Simulation summary

Ge0.867Cd0.133Te in R3m, random alloy / r²SCAN+rVV10 (remark: The semilocal gap was 0.05 eV narrower at other k-points than at the end members' valleys, so the gap is too wide by about that) / volume per atom 27 Å³/atom
NaH2Cl in No. 63 / r²SCAN+rVV10 / volume per atom 16 Å³/atom
In2V0.75Ti0.25O5 in Pna21, random alloy / r²SCAN+U / volume per atom 12 Å³/atom
InMoO4 in No. 14 / r²SCAN+U / volume per atom 12 Å³/atom
ZrFeSi in Pnma / r2SCAN / volume per atom 15 Å³/atom
InAl2As3 in No. 9 / r²SCAN+rVV10 / volume per atom 24 Å³/atom
GdBr2F in No. 194 / r²SCAN+rVV10 / volume per atom 24 Å³/atom
Cu0.25Ag0.75GaS2 in I-42d, random alloy / r2SCAN / volume per atom 21 Å³/atom
Ni2.167Mn0.833V2O8 in Cmce, random alloy / r²SCAN+U / volume per atom 11 Å³/atom
Nb3Te0.5Bi0.5 in Pm-3n, random alloy / r2SCAN / volume per atom 19 Å³/atom
TaBS in No. 164 / r²SCAN+rVV10 / volume per atom 14 Å³/atom
Zn0.867Pd0.133S in No. 216, random alloy / r2SCAN / volume per atom 19 Å³/atom
Bi2Te2Se0.867S0.133 in No. 166, random alloy / r²SCAN+rVV10 / volume per atom 33 Å³/atom
Zn0.933Ru0.067Se in No. 216, random alloy / r2SCAN (remark: Its Ru was calculated without spin, though such an ion may have a moment. In our three tests the state with spin was the lower, so these values may be a wrong state's) / volume per atom 23 Å³/atom
C4H2N5NaO in No. 14 / r²SCAN+rVV10 / volume per atom 13 Å³/atom; vs measured: volume 13.81 Å³/atom (200 K, diffraction)
Zn4Se3S in No. 160 / r2SCAN / volume per atom 22 Å³/atom